First-principles data

- CuZnGaS$_{3}$ (C222): r2SCAN crystallographic density D$_{x}$ 4.32 g/cm³, energy above the convex hull of competing phases 7 meV atom⁻¹, atomization energy per atom 3.64 eV atom⁻¹
- FeGaGe$_{2}$ (P$\bar{3}$m1): r2SCAN formation energy from the elements -0.03 eV atom⁻¹
- NaFeAlH$_{6}$ (F$\bar{4}$3m): r2SCAN (remark: the crystal is unstable) H$_{2}$ release energy -0.68 eV per molecule
- LiTi$_{2}$Co$_{2}$Rh$_{4}$InSn$_{2}$ (I4/mmm): PBEsol K$_{0}$ 169 GPa
- Co$_{23}$Ni$_{3}$ (P$\bar{4}$3m): r2SCAN shear modulus μ 83 GPa, Young's modulus of elasticity 219 GPa
- Mg$_{3}$(BO$_{3}$)$_{2}$ (magnesium orthoborate) (Pnnm): HSE06 calculated smallest direct band-gap energy E$_{g}$,dir 7.62 eV
- hexagonal FeInO$_{3}$ (P6$_{3}$/mmc): r2SCAN+U crystallographic density D$_{x}$ 6.14 g/cm³
- Nb2MnB4 (Immm): r2SCAN (remark: the magnetic order is undecided) largest site-resolved magnetic moment 3.14 Bohr magnetons, magnetization 0.00 T, abs(P(E$_{F}$)) 0.00 %, energy change from FM to the most stable non-FM ordering 0.0 meV per magnetic atom
- Sn$_{2}$GeO$_{6}$ (Pnma): r2SCAN+rVV10 formation energy from the elements -1.75 eV atom⁻¹
- CuO$_{2}$ (copper peroxide) (C2/c): r2SCAN+U atomic volume 10.1 Å³ per atom; vs measured: CuO2 (Fmmm): volume = 18.93 Å³/atom (diffraction)
- Pb$_{2}$TiO$_{3}$ (Pm): r2SCAN+U+rVV10 formation energy from the elements -2.02 eV atom⁻¹
- CoHfS$_{3}$ (C2/m): r2SCAN+rVV10 calculated VBM–CBM gap 0.84 eV
- CuTi$_{2}$N$_{3}$ (R$\bar{3}$m), spin polarization neglected: r2SCAN crystallographic density D$_{x}$ 5.16 g/cm³, atomization energy per atom 5.86 eV atom⁻¹
- Fe$_{7}$Co$_{3}$Al$_{10}$ (P2/m): r2SCAN (remark: the magnetic order is undecided) largest site-resolved magnetic moment 2.25 Bohr magnetons, energy change from FM to the most stable non-FM ordering -9 meV per magnetic atom
- GeIr$_{2}$O$_{6}$ (P2/c): r2SCAN formation energy from the elements -1.23 eV atom⁻¹
- WBC (Pnma): r2SCAN shear modulus μ 198.6 GPa, Young's modulus of elasticity 486 GPa
- Zn$_{3}$WO$_{6}$ (C2/c): r2SCAN atomic volume 11.3 Å³ per atom
- Cr5O12 (Pbcn): r2SCAN+U atomic volume 14.1 Å³ per atom
- YBi$_{2}$OsO$_{7}$ (Amm2): r2SCAN magnetic moment per atom 0.00 Bohr magnetons per atom
- MgMn$_{2}$CSb (P4/mmm): r2SCAN magnetic moment per atom 0.00 Bohr magnetons per atom
- BaSrAu2As2 (Pnnm), (211) surface: r2SCAN+rVV10 E$_{vac}$ − E$_{VBM}$ 3.26 eV
- Sc4ZrN2 (P-3m1): r2SCAN (remark: the magnetic order is undecided) magnetic moment per atom 0.09 Bohr magnetons per atom
- Y$_{2}$Cr$_{2}$S$_{5}$ (R$\bar{3}$m): r2SCAN+rVV10 crystallographic density D$_{x}$ 3.81 g/cm³, energy above the convex hull of competing phases 124 meV atom⁻¹, atomization energy per atom 5.13 eV atom⁻¹, density of states at the Fermi level 0.31 per eV per atom
- Ti$_{3}$PtP$_{2}$ (Cmcm): r2SCAN+rVV10 largest site-resolved magnetic moment 0.57 Bohr magnetons, magnetization 0.00 T, abs(P(E$_{F}$)) 1 %, energy change from FM to the most stable non-FM ordering -9 meV per magnetic atom
- Y$_{2}$MoO$_{7}$ (Immm): r2SCAN+rVV10 magnetic moment per atom 0.00 Bohr magnetons per atom
- Nb$_{3}$Mn$_{2}$Ge (I4$_{1}$/amd), j: 1.0, double counting: fixed, bands: r2scan, kelvin: 600: r2SCAN+DMFT at 600 K with J = 1 eV and a fixed double counting DMFT magnetic-ion character of the band-edge states (lesser of the two edge values, 0 if there is no gap or a broad band defines it) 0.00 %
- LuAg$_{3}$Br$_{6}$ (P2/m): r2SCAN+rVV10 crystallographic density D$_{x}$ 5.90 g/cm³, energy above the convex hull of competing phases 9 meV atom⁻¹, atomization energy per atom 3.38 eV atom⁻¹
- Ti$_{2}$GeO$_{2}$ (C2/m): r2SCAN crystallographic density D$_{x}$ 5.46 g/cm³, energy above the convex hull of competing phases 117 meV atom⁻¹, atomization energy per atom 5.96 eV atom⁻¹, density of states at the Fermi level 0.38 per eV per atom
- La$_{4}$Ni$_{5}$Ru (C2/m): r2SCAN atomic volume 19.3 Å³ per atom
- K6Sr2Ti3Ru4TeO24 (R-3m): r2SCAN largest site-resolved magnetic moment 1.39 Bohr magnetons, magnetization 0.00 T, energy change from FM to the most stable non-FM ordering -115 meV per magnetic atom
- CsAgSn2 (Fd-3m): r2SCAN crystallographic density D$_{x}$ 5.46 g/cm³, energy above the convex hull of competing phases 57 meV atom⁻¹, atomization energy per atom 2.69 eV atom⁻¹, density of states at the Fermi level 0.14 per eV per atom
- GaF3 (R-3c): HSE06 calculated VBM–CBM gap 7.75 eV; vs measured: band gap = 9.8 eV